Computed values

Task: estimate the DFT (PBEsol) result for rock-salt ZrN (Fm-3m) (+4.5% biaxial strain in the (110) plane).
Answer: lowest Γ-point phonon frequency excluding acoustic modes (imaginary reported as negative) 379.6 cm^-1

Task: estimate the DFT (PBEsol) result for PdPt₅GeSi₅ (Pmm2).
Answer: crystallographic density Dx 12.35 g/cm³, mean nearest-neighbour distance 2.446 Å, lattice parameter a 3.409 Å, unit-cell parameter b 3.431 Å, c-axis length 14.89 Å and mean bond length between the Pt site and its 10 nearest neighbours 2.703 Å

Task: estimate the HSE06@PBE result for HfZrGe₂O₈ (I4̄).
Answer: theoretical band gap 6.1 eV

Q: What does DFT (PBEsol) give for Pt2In3Ga (P-4m2) (at 4.5 GPa)?
A: The density of states within about 0.2 eV of the Fermi energy is 0.375 states/eV per atom.

Q: What does DFT (PBEsol) give for TiTaNbC₃ (P3m1)?
A: The density of states within about 0.4 eV of the Fermi energy is 0.317 states/eV per atom.

Q: What does MACE-MPA-0 (machine-learned potential) give for ReZn (Pm-3m)?
A: The elastic modulus C11 is 159.3 GPa, the elastic modulus C12 is 223.8 GPa and the elastic modulus C44 is 117.1 GPa.

Q: What does DFT (PBE) give for La3AlO6 (Cm)?
A: The theoretical band gap is 3.1 eV.

Task: estimate the PET-OMAD-S (machine-learned potential) result for Sc₄In₃N₇ (R3̄m) (under biaxial strain of +2% in the (0001) plane).
Answer: elastic strain energy 11.87 meV atom⁻¹ and half-trace of the in-plane stress tensor (compression negative) 7.838 GPa

Task: estimate the DFT (PBE) result for SrSc₂TiO₆ (R32).
Answer: enthalpy of formation -3.1 eV per atom

Task: estimate the DFT (PBE) result for MnP-type FeP (Pnma) (-0.5% biaxial strain in the (001) plane).
Answer: net magnetization 0.0 μ_B/atom

Q: What does DFT (PBEsol) give for Sn₂GeSiO₈ (Pm) ((001)-plane biaxial strain: +1.5%, cell clamped out of plane)?
A: The mean nearest-neighbour distance is 1.916 Å, the shortest O–X distance (X in the first shell) is 1.770 Å and the largest O–ligand distance in the first coordination shell is 2.297 Å.

Task: estimate the DFT (PBE) result for Na₂TaNbO₆ (Amm2) (+2.4% axial strain along [010] at fixed cross-section).
Answer: theoretical minimum vertical band gap 2.719 eV

Q: What does DFT (PBE) give for Sr2Zr2As3Cl3 (Amm2)?
A: The enthalpy of formation is -1.3 eV per atom.

Task: estimate the rev-vdW-DF2 result for NbW₃S₈ (Cm) (-2% uniaxial strain parallel to [010]).
Answer: mean atomic volume 18 Å3/atom

Q: What does r2SCAN meta-GGA give for L12 TaCo3 (Pm-3m) (at 1.5 GPa)?
A: The theoretical band gap is 0.0 eV.

Q: What does PBE+D3(BJ) give for 1T-titanium(IV) selenide (under biaxial strain of +1.5% in the (0001) plane)?
A: The mean atomic volume is 21 Å3/atom.
Measurements on unstrained TiSe2 (P-3m1) find a volume of 21.80 Å³/atom (diffraction).